First-principles data

- LiGaSSe [I212121], -2% biaxial strain in the (010) plane: r²SCAN atomic volume 21.1 A^3/atom
- trigonal WHfVO6 [P312, no. 149]: r²SCAN (remark: not the ground state) atomic volume 11.1 A^3/atom
- MgB [R-3m]: r²SCAN atomic volume 12.6 A^3/atom
- cubic ZrRuZnIn [F-43m, no. 216]: r²SCAN atomic volume 17.3 A^3/atom
- rhombohedral MgZnGe2O6 [R3, no. 146]: rigid-ion Morse (force field) atomic volume 9.8 A^3/atom
- monoclinic Sr5N2S2 [C2/m, no. 12]: HSE06 atomic volume 25.1 A^3/atom
- trigonal Ba2ZnAu [P3m1, no. 156]: WC atomic volume 36.2 A^3/atom
- monoclinic Bi2Sb2SeSTe4 [P2/m, no. 10]: rVV10 atomic volume 32.5 A^3/atom
- orthorhombic CsRbNa4Cu2S4 [Cmmm, no. 65]: BEEF-vdW atomic volume 28.6 A^3/atom
- TaIrSi [F-43m]: HSE06 atomic volume 17.1 A^3/atom [lab value: TaIrSi (Pnma): volume 14.64 Å³/atom (diffraction)]
- LuScSe2 [P4/mmm]: r2SCAN+rVV10 atomic volume 21.0 A^3/atom
- tetragonal Ni6SiSb [P4/mmm, no. 123]: optB86b-vdW atomic volume 11.7 A^3/atom
- hexagonal ordered Ge0.5Si0.5C [P-6m2, no. 187], P = 1.5 GPa: r2SCAN+D3(BJ) atomic volume 14.3 A^3/atom
- rhombohedral PdPt2Sb2 [R-3m, no. 166], ε_[1-100] = -2%, uniaxial: GGA-PBEsol atomic volume 19.5 A^3/atom
- Rh4Bi4Se3S [R3], +1.6% uniaxial strain along [11-20]: GGA-PBEsol atomic volume 20.4 A^3/atom
- MgTiIrGa [F-43m]: TM atomic volume 14.8 A^3/atom